Calculated properties

| Crystal | Symmetry | Theory | Result | experiment |
|---|---|---|---|---|
| Pb3Ti2SiO9 | P4/mmm | GGA-PBEsol | density 8.579 g/cm³; mean distance to the nearest neighbour 2.047 Å; lattice constant a 3.882 Å; lattice constant c 11.42 Å; mean distance from the Si site to its 6 nearest neighbours 1.871 Å | - |
| zinc-blende CdS | No. 216 | GGA-PBEsol | density 4.831 g/cm³; mean distance to the nearest neighbour 2.527 Å; lattice constant a 5.835 Å; mean distance from the Cd site to its 4 nearest neighbours 2.527 Å | density = 4.82 g/cm³ (cubic), a = 5.835 Å (X-ray diffraction) |
| WNb₃TiC₅ | No. 160 | GGA-PBEsol | density 8.909 g/cm³; mean distance to the nearest neighbour 2.188 Å; lattice constant a 3.113 Å; lattice constant c 38.02 Å; mean distance from the Ti site to its 6 nearest neighbours 2.177 Å | - |
| GaP | - | GGA-PBE | density 4.007 g/cm³; mean distance to the nearest neighbour 2.384 Å; lattice constant a 5.506 Å; mean distance from the P site to its 4 nearest neighbours 2.384 Å | density = 4.13 g/cm³ (theoretical density), a = 5.447 Å (cubic, 77 K) |